compound, space group, observed, theory, bulk elastic modulus [GPa]
rock salt BiSc, Fm-3m, -, r2SCAN+rVV10, 66
tetragonal NbTi2Zn, I4/mmm, -, r²SCAN, 125
hexagonal AsBiSc2, P6_3/mmc, -, r²SCAN, 77
CaCu5-type Cu5Y, -, -, r²SCAN, 124
monoclinic As3PSi2Zn2, C2, -, r²SCAN, 81
orthorhombic B4TiY, Pbam, -, r²SCAN, 194
HfIrZn, Pnma, -, r²SCAN, 173
Ti4C3O, R-3m, -, r²SCAN, 242
monoclinic N5ScTi4, C2/m, -, r²SCAN, 275
monoclinic Co2LiO4, C2/c, -, r2SCAN+U, 162
monoclinic Al2BeN4Si, Pc, -, r2SCAN+rVV10, 223
Ni3PtSi4, P21/m, -, r²SCAN, 184
hexagonal Al13La16, P-62m, -, GGA-PBEsol, 50
MgHgPb2As4, I-4, -, r2SCAN+rVV10, 50
monoclinic CLi2O3, -, "bulk modulus 31.5 GPa (powder, high-pressure neutron diffraction)", r²SCAN, 60
rhombohedral BiO3Sc, R3c, -, r2SCAN+rVV10, 101
Sc4SbTe3, I4/mmm, -, r²SCAN, 67
monoclinic As3PSn2Zn2, C2, -, r2SCAN+rVV10, 68
Ca2Ir2Ge, Immm, -, r²SCAN, 106
CuCr2O4, I41/amd, "bulk modulus 152 GPa (powder, 300 K, diamond-cell X-ray diffraction in helium)", r2SCAN+U+rVV10, 193
beta-Mn2V2O7, C2/m, -, r2SCAN+U, 100
hexagonal As4Cu6Sr, P-6m2, -, r²SCAN, 98
monoclinic AsCl4Cs, P2_1, -, r²SCAN, 9
EuScGe, I4/mmm, -, r²SCAN, 51